- alpha-germanium telluride (R3m): vdW-DF2 lattice parameter a 4.362 angstrom, unit-cell edge length c 12.302 angstrom [lab value: a = 4.17, c = 10.66 Å (rhombohedral)]
- delafossite LaCuO2: DFT-PBEsol cell volume per atom 17.7 Å³/atom [lab value: volume 18.10 Å³/atom (diffraction)]
- cubic perovskite potassium cobalt fluoride: PBE0 calculated smallest valence-to-conduction band separation at the same k-point 5.94 eV
- zircon-type holmium phosphate: optB88-vdW (remark: 4f levels left out) calculated smallest valence-to-conduction band separation at the same k-point 6.02 eV
- sodium bromate (P213): RPBE longitudinal elastic wave velocity 3.33 km s⁻¹, transverse sound velocity 1.95 km s⁻¹, Debye temperature θ_D 247 K [lab value: longitudinal speed of sound 4 km/s (298 K), transverse speed of sound 2.236 km/s (cubic, single crystal, 300 K, Hill average of single-crystal constants, adiabatic, ultrasonic pulse), Debye temperature 247 K]
- post-perovskite calcium iridate: PBE+D3 formation energy from the elements -1.75 eV per atom
- Hf2SnC MAX phase (P63/mmc): vdW-DF-cx elastic stiffness constant C33 264 GPa, elastic stiffness constant C44 107 GPa, elastic stiffness constant C66 94.3 GPa
- half-Heusler lithium zinc nitride, r2SCAN-optimized structure: G₀W₀@r²SCAN calculated E_gap 2.06 eV [lab value: band gap 1.91 eV (at an unstated temperature)]